When Pd₂CrO₆ in C2/m (NM calculation) is calculated with r2SCAN+rVV10, the volume is 11.1 A^3/atom.
In the lab, unstrained C9H9ClN2O2 (P-1) shows a volume of 10.20 Å³/atom (298 K, diffraction). When C₉H₉ClN₂O₂ in P-1 (+2.4% isotropic strain within the (001) plane) is calculated with r2SCAN+D3(BJ)-ATM, the volume is 10.0 A^3/atom.